Simulation summary

Pb2SrS3 [P-3m1], with the lattice vectors of Ba2SrS3 by DD-RSH-CAM → calculated lowest direct bandgap 2.014 eV
MnAlSn [Pnma], (001) biaxial strain, ε = +0.8% by DFT-HSE06 → calculated lowest direct bandgap 1.897 eV, strain-induced change in total energy 1.152 meV per atom, direction-averaged in-plane stress σip (positive for tension) 1.480 GPa
ZnO (zinc oxide) [R3m] by HISS+SOC → calculated lowest direct bandgap 3.412 eV; vs expt.: ZnO (P63mc): band gap = 3.44 eV
Sr2Ag2AsPO8 [Amm2] by DFT-HSE06 → calculated lowest direct bandgap 4.202 eV
Ga3P2As [P3m1], -2.25% biaxial strain in the (0001) plane, other dimensions held by GW (G0W0@PBE) → calculated lowest direct bandgap 2.106 eV
LaPtSb [F-43m] by DFT-HSE06 → calculated lowest direct bandgap 1.111 eV
N (nitrogen) [Cmcm], -1.5% strain applied along the [010] axis by DFT (LDA) → calculated lowest direct bandgap 7.011 eV; vs expt.: N2 (Pa-3): optical gap = 8.5 eV (film, 6 K, VUV absorption)
In4S4TeSe [Imm2] by TPSSh → calculated lowest direct bandgap 2.385 eV
K2ZnCl4 (potassium tetrachlorozincate) [I4/mmm] by DD-r2SCANH → calculated lowest direct bandgap 7.208 eV
AgCuMgSnTe4 [I-4] by evGW0@r2SCAN → calculated lowest direct bandgap 0.660 eV
Mg4VSbAs6 [Cm], with the lattice vectors of Mg4VPAs6 by revM11 (remark: doubtful) → calculated lowest direct bandgap 5.590 eV
GaAl4P2As3 [Imm2] by vdW-DF-cx → calculated lowest direct bandgap 1.477 eV
GaAlB2N4 [Amm2], +1.6% biaxial strain in (001), no Poisson relaxation by DFT-HSE06 → calculated lowest direct bandgap 4.389 eV
B2NAs [I-42d], on the lattice of B2NP by DFT-HSE06 → calculated lowest direct bandgap 3.143 eV
AlB4N5 [I-4m2], (001) biaxial strain, ε = -2.25% by TPSS → calculated lowest direct bandgap 3.937 eV
SrO2 (strontium peroxide) [Pa-3] by DD-r2SCANH → calculated lowest direct bandgap 6.806 eV
ZnSnF6 (zinc hexafluorostannate) [R-3] by TASK → calculated lowest direct bandgap 6.014 eV
Sc2AlN3 [Immm], -0.5% uniaxial strain along [001] by DFT-HSE06 → calculated lowest direct bandgap 2.887 eV, strain-induced change in total energy 0.391 meV per atom, σ (uniaxial, tension positive) -2.239 GPa
ordered In0.5Al0.5Sb [P3m1], (0001) biaxial strain, ε = -1.5% by GW (G0W0@PBEsol) → calculated lowest direct bandgap 0.953 eV
Cd4PbS3Te2 [R3m] by DFT-HSE06 → calculated lowest direct bandgap 1.081 eV
Rb4Au4Se2TeS [Imm2] by TASK → calculated lowest direct bandgap 3.326 eV
In4AlPAs4 [Imm2] by HSEsol → calculated lowest direct bandgap 1.010 eV, direction-averaged hole mass mh (harmonic mean) 0.140 m0, modulus of rigidity (Hill average) 34.31 GPa, Hill Young's modulus EH 88.15 GPa, ν (Hill average) 0.285, HV (empirical estimate) 5.181 GPa
CdGaAlSeS2Te [P1] by HISS → calculated lowest direct bandgap 3.009 eV, modulus of rigidity (Hill average) 22.85 GPa, Hill Young's modulus EH 57.84 GPa, ν (Hill average) 0.266, vL (polycrystal) 4.029 km/s, aggregate shear-wave velocity VS 2.276 km/s
B2NP [I-42d], +2% uniaxial strain along [100], other dimensions held by M06-SX → calculated lowest direct bandgap 3.222 eV
ZnGa4P4S [R3m], +1% biaxial strain in the (11-20) plane by DFT-HSE06 → calculated lowest direct bandgap 2.377 eV
ordered ZnSe0.5Te0.5 [P-4m2] by DFT-HSE06 → calculated lowest direct bandgap 1.960 eV; vs expt.: ZnSe0.5Te0.5 (alloy, F-43m): band gap = 2.12 eV
Cs2AgRhF6 [Fm-3m] by mBJ → calculated lowest direct bandgap 3.300 eV
NaAlAsH [P63mc], -1% uniaxial strain along [11-20] by GW (G0W0@r2SCAN) → calculated lowest direct bandgap 3.912 eV
BeNaAgSiSe4 [I-4] by DFT-HSE06 → calculated lowest direct bandgap 2.677 eV
ordered Mg0.5Cd0.5O [Pmmn] by r2SCANh → calculated lowest direct bandgap 2.982 eV
Cd2MgHg2ZnS6 [Cm], -3% biaxial strain in (001), no Poisson relaxation by DFT-HSE06 → calculated lowest direct bandgap 1.968 eV
ordered BaSe0.5Te0.5 [P4/mmm] by vdW-DF2 → calculated lowest direct bandgap 1.838 eV